DFT results

At the revPBE+SOC level, B1 silver(I) fluoride shows a ⟨v$_{F}$⟩ of 2.053 10⁵ m/s. At the DFT (PBEsol) level, a sheet of Pt3TeS2Se3 (-1% biaxial strain in its plane) shows an ionization energy of 5.61 eV. At the PBE+D3(BJ) level, SnMoS4 (space group P-6m2) (+1% biaxial strain in the (0001) plane) shows an out-of-plane strain normal to (0001) of -0.327 %. At the DFT (r2SCAN) level, HfTiNb2N4 (space group P2/m) (+1.5% biaxial strain in the (001) plane, other dimensions held) shows an average nearest-neighbor distance of 2.195 angstrom, a smallest first-neighbour distance of hafnium of 2.203 angstrom and a maximum distance from Hf to its first-shell neighbors of 2.207 angstrom. According to r2SCAN+D4, MgS$_{2}$ (space group R-3m) has an isotropic shear modulus μ (Hill approximation) of 19.83 GPa, a VRH Young's modulus of 54.01 GPa, a Poisson's ratio from the Hill-averaged bulk and shear moduli of 0.362, a speed of sound (longitudinal, polycrystalline) of 6.155 km/s, a polycrystalline shear wave velocity of 2.866 km/s and a Debye temperature from elastic constants of 352.4 K. As measured, Mg (P63/mmc) has a volume of 23.79 Å³/atom (diffraction). At the DFT (r2SCAN) level, magnesium metal (Mg) (space group I4/mmm) shows a cell volume per atom of 22.5 Å³/atom. At the PBE+D3(BJ) level, GaAlSb$_{2}$ (space group P3m1) shows a lowest zone-center optical phonon frequency (negative if imaginary) of 40.48 cm^-1. At the DFT (PBEsol) level, TiZrO4 (space group P-4m2) (at 4 GPa) shows a cell volume per atom of 10.2 Å³/atom. According to PET-OMat-S (machine-learned potential), Ni$_{4}$GeSi$_{3}$ (space group Pm) has a lowest zone-center optical phonon frequency (negative if imaginary) of 137.4 cm^-1. At the SevenNet-0 (machine-learned potential) level, ZnZr$_{2}$ (space group I4/mmm) shows a lowest zone-center optical phonon frequency (negative if imaginary) of 123.6 cm^-1. According to WC+SOC, Ta2WGe6 (space group C222) (-1.5% uniaxial strain along [100]) has a DOS near E$_{F}$ (about ±0.2 eV) of 0.316 states/eV per atom. At the DFT (PBE) level, Gd2MnAlO6 (space group R-3) (at 8 GPa) (remark: doubtful) shows a DOS near E$_{F}$ (about ±0.2 eV) of 0.402 states/eV per atom and a spin polarization near the Fermi level of 77.13 %.